Calculated properties

| compound | symmetry | case | functional | remark | result | lab value |
|---|---|---|---|---|---|---|
| NbWRu₂Ni₄Si₁₀ | C2, #5 | at 3 GPa | r²SCAN | - | cell length a 5.540 Å; b lattice parameter 16.51 Å; lattice constant c 5.538 Å; density 6.522 g cm⁻³; mean NN distance 2.360 Å; shortest W–X distance (X in the first shell) 2.434 Å | - |
| barium calcium tin oxide (Ba₃CaSn₂O₉) | P3̄m1, #164 | - | vdW-DF-C09 | - | density of states within about 0.4 eV of the Fermi energy 0.814 states/eV per atom | - |
| hafnium niobium nitride (HfNb₄N₅) | C2/m, #12 | - | PET-OMat-S (machine-learned potential) | - | average volume per atom 11.2 Å^3/atom | - |
| hafnium gallium carbide (Hf₂GaC) | R3m, #160 | - | HSE | - | compression modulus 145 GPa | - |
| copper bismuth oxide (Cu₃BiO₆) | Cmmm, #65 | - | SevenNet-l3i5 (machine-learned potential) | without LO-TO splitting | maximum zone-center phonon frequency (no LO-TO splitting) 565 1/cm | - |
| Fe-Ni-Al compound FeNiAl₂ | P4/mmm, #123 | - | SCAN | doubtful: it includes the strain energy of another functional's geometry | formation energy -0.58 eV per atom | AlFe0.5Ni0.5 (alloy, Pm-3m): formation enthalpy -89 kJ/mol, or -0.4612 eV/atom (high-temperature direct synthesis calorimetry) |
| Zr-Ta-Mo compound ZrTaMo₄ | Cmmm, #65 | - | PET-OMat-S (machine-learned potential) | - | formation energy -0.09 eV per atom | - |
| Cs2HfO3 | Cmcm | - | r²SCAN | - | computed band-gap energy 4.56 eV | - |
| Nb₃VSi₂Sn₂ | P6̄m2, #187 | - | r²SCAN | - | computed band-gap energy 0.00 eV | - |
| Nb-Rh-Al compound NbRh₄Al₅ | P4/mmm, #123 | - | r²SCAN | - | density of states within about 0.2 eV of the Fermi energy 0.296 states/eV per atom | - |
| GaBN2 | P3m1 | +1% biaxial strain in the (0001) plane | SCAN | - | average volume per atom 9.0 Å^3/atom | - |
| Mn2Fe5Co | P4mm | - | MEAM (force field) | without LO-TO splitting | maximum zone-center phonon frequency (no LO-TO splitting) 282 1/cm | - |
| Ga3Sn2 | R-3m | - | MACE-MPA-0 (machine-learned potential) | - | second-order elastic constant C11 54.80 GPa; second-order elastic constant C12 31.99 GPa; second-order elastic constant C13 39.93 GPa; second-order elastic constant C33 45.06 GPa; second-order elastic constant C44 19.53 GPa | - |
| Co4NiCu3 | R-3m | at 2.5 GPa | r²SCAN | - | density of states within about 0.2 eV of the Fermi energy 0.801 states/eV per atom; spin polarization near the Fermi level -64.18 %; maximum local spin moment 1.859 μ_B | - |
| WTi2Si2C5 | R3m | at 5 GPa | TM | - | density of states within about 0.2 eV of the Fermi energy 0.324 states/eV per atom | - |
| Bi₄As₂Se₃ | P3̄m1, #164 | - | r2SCAN+D4 | doubtful: it includes the strain energy of another functional's geometry | formation energy -0.24 eV per atom | - |